HSE06 predicts that Hg2Cd3SeTe4 (R3m, #160) (ε_biax = -0.8% in the (10-10) plane) has a V/N of 33.8 Å3/atom. r²SCAN+SOC predicts that Nb3B4 (Immm, #71) (ε_biax = -0.8% in the (100) plane) has a V/N of 10.3 Å3/atom. In experiments on unstrained Nb3B4 (Immm), the volume is 10.97 Å³/atom (diffraction).